Computed values

Ba2HfRuO6 [Fm-3m, cubic] (ε_[001] = +0.75%, uniaxial) was studied in r2SCAN meta-GGA, where its volume equals 13.6 Å³/atom.
HfZrCl8 [P2] (+0.5% biaxial strain in the (001) plane) was studied in PBE+D3(BJ), where its volume equals 27.6 Å³/atom.
Hf2ZrC2N [P3m1, trigonal] was studied in AM05, where its volume equals 12.1 Å³/atom.
Within DFT (PBEsol), Mg2Zn3S4Se [R3m, rhombohedral] is found to have a volume of 21.2 Å³/atom.
Within DFT-LDA, TlBiO3 [Pm-3m, cubic] is found to have a volume of 15.2 Å³/atom.
PdNi6Cu2Sn3 [P-3m1, trigonal] (at 6 gigapascals) was studied in DFT (PBE), where its volume equals 13.2 Å³/atom.
CsCl-type NiZr was studied in DFT (PBE), where its volume equals 16.5 Å³/atom. Experimentally, NiZr (Cmcm) has a volume of 16.65 Å³/atom (diffraction).
hexagonal Ag2O [P-3m1] (+4.5% biaxial strain in the (0001) plane) was studied in DFT-LDA, where its volume equals 13.8 Å³/atom. In the lab, unstrained Ag2O (Pn-3m) shows a volume of 17.50 Å³/atom (diffraction).
monoclinic hafnium oxide ((010) biaxial strain, ε = -1.5%) was studied in DFT (PBE), where its volume equals 11.6 Å³/atom. When unstrained HfO2 (P21/c) is measured, the volume is 11.53 Å³/atom (diffraction).
Within MACE-MPA-0 (machine-learned potential), Pb2LaNbO6 [C2/m, monoclinic] ((010) biaxial strain, ε = +0.5%) is found to have a volume of 16.0 Å³/atom.
Gd2SeP [R-3m, rhombohedral] ((0001) biaxial strain, ε = +1%) was studied in DFT (PBEsol), where its volume equals 23.5 Å³/atom.
Within MACE-MPA-0 (machine-learned potential), Mg5Zn3O8 [R3m] is found to have a volume of 9.9 Å³/atom.